Calculated properties

Compound; Symmetry; Case; Functional; Remark; Electron band mass [m_e]; measured
C4H4GaI3N2; P-1; -3.6% (010) biaxial strain; r²SCAN+D4; doubtful; 4.00; -
TaIrO4; P2/c; -; AM05; -; 0.62; -
CH2ClI; Pna21; -; r²SCAN+D4; -; 1.37; -
C5FeO5; C2/c; pressure: 3 GPa; HSE06+D3; -; 3.00; -
NbTlNa2O4; I-42m; +2% (110) biaxial strain; DFT (LDA); -; 0.63; -
Sn5MgO6; P4mm; +2% (001) biaxial strain, out-of-plane dimension fixed; DFT-r2SCAN; -; 0.39; -
Mg3Cd2ZnTe6; P-4m2; -; DFT-PBEsol; -; 0.12; -
BaSrNb4O12 (SBN50); P2/m; +1.2% (100) biaxial strain; DFT-PBEsol; -; 0.75; -
Cd3Mg2S3Se2; Imm2; uniaxial [001] strain of +1%, laterally clamped; DFT-r2SCAN; -; 0.19; -
Al2RuTi; F-43m; -; DFT (LDA); -; 0.41; -
ZnAg2SiO4; Pc; +0.8% (001) biaxial strain; DFT-PBEsol; -; 0.31; -
TlMgSbBr6; P-31m; -; MS2; -; 0.84; -
Al3Ga2AsSb4; Cm; -; DFT-PBEsol; -; 0.05; -
NbTlF8; Amm2; -; WC; -; 0.48; -
MgSc2SiN4; I-42m; -; DFT-r2SCAN; -; 0.85; -
TiCdInCl6; P312; -; TASK; doubtful; 2.66; -
VNbZr2O8F2; Cm; -; DFT-r2SCAN; doubtful; 1.92; -
C6H8N8O8; C2/m; -; DFT (LDA); -; 1.55; -
COSe; R3m; -; r²SCAN+D3(BJ); doubtful; 1.51; -
HfPbS3; R3c; -; GLLB-SC; -; 0.47; -
Cd3PbS3Te; R3m; -; DFT-PBEsol; -; 0.15; -
Rb2SrCaAsP; Pm; +1.5% uniaxial strain along [100]; r²SCAN+D3(BJ); -; 0.27; -
wurtzite indium phosphide; P63mc; [0001], [1-100] shear strain component = +1.5%; DFT-PBEsol; -; 0.05; InP (P63mc): electron mass = 0.078 m_e (nanostructure, along c, magneto-photoluminescence up to 29 T)
GaCuSi2O6; R3; +2% (0001) biaxial strain; TASK; -; 0.40; -